Simulation summary

compound, symmetry, method, result, measured
Y2O2Se (yttrium oxyselenide), P-3m1, r²SCAN+rVV10, density 5.59 g/cc; energy above the convex hull of competing phases -96 meV atom⁻¹; crystal binding energy relative to isolated atoms 6.89 eV per atom, -
SrLi2O2, P-3m1, r²SCAN+rVV10, density 3.74 g/cc; energy above the convex hull of competing phases 72 meV atom⁻¹; crystal binding energy relative to isolated atoms 4.52 eV per atom, -
K2BaGe2Te2O12, P-3, vdW-DF-cx, volume 14.9 Å³ per atom, -
Na2RbBN2, Immm, r2SCAN meta-GGA, volume 16.1 Å³ per atom, -
MgPdTe, F-43m, r2SCAN meta-GGA, E_f -0.74 eV per atom, -
B1 titanium carbide, -, r2SCAN meta-GGA, bulk resistivity at room temperature 11.7 μΩ cm, "resistivity 68 μΩ cm (295 K, handbook value)"
TlTaBr5Cl3, P1, r²SCAN+rVV10, volume 29.1 Å³ per atom, -
Nb4TaBa2O9, P4/mmm, "PBEsol, Reuss's bound at 300 K", Reuss-averaged bulk modulus at 300 K (PBEsol) 187.9 GPa, -
Al2MgTe2S2, R-3m, r²SCAN with spin-orbit coupling, r2SCAN spin splitting at the valence band maximum 0.000 meV; r2SCAN Rashba coefficient αR at the valence band maximum 0.00 eV Å; CB-edge spin splitting Δc from r2SCAN 0.000 meV; Rashba coupling strength αR at the bottom of the conduction band in r2SCAN 0.00 eV Å; valence-band-edge valley splitting calculated with r²SCAN 0.000 meV, -
Hg3O, P-1, "r²SCAN+rVV10, from the optical spectrum", plasma frequency of the Drude term 2.93 eV, -
RbBr3 (rubidium tribromide), Pnma, r2SCAN meta-GGA, magnetic moment per atom 0.00 μB per atom, -
MgTiO4H2, Pm, a switching path (energies and Berry phases in r²SCAN), intrinsic coercive field 32.8 MV/cm, -
SnPaN3, R3c, optB86b-vdW, density 9.20 g/cc; energy above the convex hull of competing phases 202 meV atom⁻¹, -
Cd2La2SrH2, I4/mmm, DFT-LDA, E_f -0.49 eV per atom, -
BaHI (barium hydride iodide), P-6m2, r²SCAN+rVV10, density 5.02 g/cc; energy above the convex hull of competing phases 48 meV atom⁻¹; crystal binding energy relative to isolated atoms 3.41 eV per atom, "BaHI (PbClF type, P4/nmm): density 4.8 g/cm³ (298 K)"
Al2MgGeAs4, I-4, r²SCAN+rVV10, magnetic moment per atom 0.00 μB per atom, -